Calculated properties

tetragonal ZrSiSe (zirconium silicon selenide) (space group No. 129), on the lattice of ZrSiS by PBE -> Hill-averaged shear modulus GH 96.54 GPa, polycrystalline Young's modulus (Hill) 241.4 GPa, C11 269.9 GPa, C12 109.2 GPa, C13 112.8 GPa, C33 243.0 GPa
CrPSe₄, sheet, -2.4% biaxial strain in its plane by PBEsol -> maximum spin magnetic moment on a single atom 2.638 Bohr magnetons, total energy per atom referenced to zero strain 9.642 meV/atom, mean in-plane stress (σxx + σyy)/2 (negative in compression) -1.835 N/m
monoclinic W₂S₃Se (space group No. 8) by GFN1-xTB (tight binding) -> volume 17 Å3/atom
KNi2Pb9 (space group P6/mmm) by PBE -> volume 31 Å3/atom
Cr3NiO6 (space group R3) by CHGNet 0.3.0 (machine-learned potential) (remark: not the ground state) -> bulk modulus B0 137 GPa
Al2SiO5 (space group Pnnm), +4.5% uniaxial strain along [001], other dimensions held by rigid-ion Morse (force field) -> total energy per atom referenced to zero strain 21.85 meV/atom, longitudinal stress in uniaxial tension (+) or compression (−) 14.20 GPa
AgCuAl2 (space group P-6m2), -1% biaxial strain in the (0001) plane by PBEsol -> lattice constant a 2.821 angstrom, unit-cell edge length c 8.438 angstrom, ρ 6.435 g/cm3, nearest-neighbor distance averaged over all atoms 2.609 angstrom, shortest Ag–neighbor distance in the first coordination shell 2.781 angstrom, first-shell Ag bond distance (max.) 2.821 angstrom
tetragonal CdHg₃Cl₈ (space group No. 111) by PET-OMat-S+D3(BJ) (machine-learned potential) -> volume 28 Å3/atom
tetragonal ThNi₂Ge₂ (space group No. 139), +1.5% biaxial strain in the (001) plane by SevenNet-l3i5 (machine-learned potential) (remark: without LO-TO splitting) -> highest-frequency Γ mode without LO–TO splitting 228 1/cm
In₅GaSe₆, sheet, +2% biaxial strain in its plane by PBE+rVV10L -> ionization energy 5.8 eV
tetragonal SnCuO₂ (space group No. 99) by LDA (remark: doubtful: it relaxed to a cell whose proportions differ from the given one's by over 8%) -> formation energy from the elements -1.0 eV atom⁻¹
trigonal Ge₂InSbTe₅ (space group No. 156) by rev-vdW-DF2 -> volume 31 Å3/atom
cubic ScNiSb (space group No. 216), on the lattice of LuNiSb by WC -> computed Eg 0.2 eV; vs experiment: unstrained ScNiSb (F-43m): band gap 0.38 eV (Arrhenius fit of resistivity)
cubic cadmium(II) telluride, +0.5% uniaxial strain along [001] by SCAN -> volume 34 Å3/atom; vs experiment: unstrained CdTe (F-43m): volume 34.01 Å³/atom (diffraction)
Sb2SeTe2, sheet by PBEsol (remark: without LO-TO splitting) -> highest-frequency Γ mode without LO–TO splitting 187 1/cm
rhombohedral NaTaS₃ (space group No. 161) by PBEsol -> conduction-band effective mass 0.51 mₑ